Calculated properties

Task: estimate the PBE result for Li2TaVO6 (#148) (constrained to the Li2TaNbO6 lattice).
Answer: mean NN distance 1.967 Å and ⟨dNN⟩ (V site, 6-fold coordination) 1.914 Å

Task: estimate the PBE+D3(BJ) result for PtZrS4 (#164).
Answer: E_form -1.06 eV per atom

Task: estimate the r2SCAN result for AgMg2GaSe4 (#31) (+1.2% equibiaxial strain in (010)).
Answer: hole conductivity effective mass (directional harmonic mean) 0.596 m₀, strain energy 1.764 meV/atom and mean in-plane stress (negative in compression) 0.947 GPa

In the lab, CaTe (Fm-3m) shows a volume of 31.93 Å³/atom (diffraction).
Q: What does LDA give for B3 calcium telluride?
A: The cell volume per atom is 41.6 A^3/atom.

Task: estimate the PBE result for ZrNiAl (#189) (-1% equibiaxial strain in (11-20)).
Answer: εzz (z normal to the (11-20) plane) 0.924 %

In experiments on unstrained CuO (C2/c), the volume is 10.13 Å³/atom (diffraction).
Task: estimate the PBE result for CuO (P42/mmc) (-0.75% biaxial strain in the (001) plane).
Answer: cell volume per atom 11.1 A^3/atom

Q: What does PBEsol give for Pb2TiTaO6 (#123) (uniaxial strain ∥ [100]: -0.5%)?
A: The DOS near EF (about ±0.2 eV) is 0.292 states/eV per atom, the spin polarization ratio near the Fermi energy is 15.67 %, the strain energy is 0.363 meV/atom and the σ (uniaxial, tension positive) is -1.520 GPa.

Task: estimate the PBE0@PBE result for Li5SbO (F-43m) (on the lattice of Li5BiO).
Answer: theoretical energy band gap 1.94 eV

Q: What does PET-OMAD-S (machine-learned potential) give for Y2AlBN4 (Cm)?
A: The E_form is -1.16 eV per atom.

As measured, unstrained BiOCl (P4/nmm) has a smallest direct gap of 3.5 eV (298 K, optical absorption).
Q: What does r²SCAN+D4 give for tetragonal bismuth oxychloride (#129) (uniaxial strain ∥ [001]: -2%)?
A: The theoretical direct gap Eg,dir is 3.304 eV.

Q: What does PBE give for AlH3 (R-3c) (-1.6% biaxial strain in the (0001) plane)?
A: The strain energy is 0.689 meV/atom and the mean in-plane stress (negative in compression) is -0.860 GPa.

Task: estimate the PBE result for PdCuIn (P3m1) (on the lattice of NiCuIn).
Answer: DOS near EF (about ±0.2 eV) 0.340 states/eV per atom

Task: estimate the PBE+D3(BJ) result for Sb4S3Se3 (P21/m) (+1% biaxial strain in the (001) plane, other dimensions held).
Answer: effective mass of electrons 0.39 m₀

Task: estimate the optB88-vdW result for Si7Ge4Sn3 (#8) (+3.6% equibiaxial strain in (010)).
Answer: strain energy 26.71 meV/atom and mean in-plane stress (negative in compression) 4.509 GPa

In the lab, Bi (R-3m) shows a volume of 35.07 Å³/atom (78 K, diffraction).
Q: What does MACE-MPA-0 (machine-learned potential) give for simple cubic bismuth?
A: The cell volume per atom is 35.1 A^3/atom.

Task: estimate the PBE result for Cs2LiPb3I9 (#164).
Answer: cell volume per atom 51.8 A^3/atom